When Ba2FeCoZn2As4 (space group P-4m2, No. 115) is calculated with r2SCAN meta-GGA (remark: the magnetic order is undecided), the net magnetic moment μ is 0.20 μB per atom. We ran r2SCAN+rVV10 on InSbO3 (space group Pnma, No. 62) and found that its cell volume per atom is 14.3 Å^3/atom. When B8 MgTe (compare: structure) is calculated with PBEsol against the same structure relaxed again, the PBEsol energy relative to the lower-energy structure in its trial report is -17 meV per atom. When HfZrSnO6 (space group Pna21) is calculated with r2SCAN+rVV10, the calculated band gap is 4.64 eV. We ran HSE06 hybrid DFT on BaY2S4 (space group P-4m2, No. 115) and found that its calculated band gap is 1.25 eV. When YMo2N5 (space group C2/c, No. 15) is calculated with r2SCAN+rVV10, the cell volume per atom is 10.7 Å^3/atom. We ran r2SCAN meta-GGA on U2NiIr3 (space group P6_3/mmc, No. 194) and found that its E_form is -0.59 eV per atom. When NiPt (space group Fm-3m) (no spin) is calculated with r2SCAN meta-GGA, the E_form is 0.51 eV per atom. When NiPt (P4/mmm) is measured, the formation enthalpy is -19 kJ/mol (298 K, calorimetry). We ran r2SCAN+rVV10 on AuRuF7 (space group P2_1/m, No. 11) and found that its density ρ is 5.36 g/cm³, its ΔE vs. competing phases is 16 meV per atom and its energy of cohesion is 3.49 eV per atom. When HfHO (space group P-4m2, No. 115) is calculated with r2SCAN meta-GGA, the E_form is -2.10 eV per atom. When Sc3Nb2Fe8Zn2(101) (space group I-4, No. 82) is calculated with r2SCAN meta-GGA, the surface energy σ is 2.01 J m⁻². When SrTh2H6(001) (space group P4/nmm, No. 129) is calculated with r2SCAN meta-GGA, the surface energy σ is 0.39 J m⁻².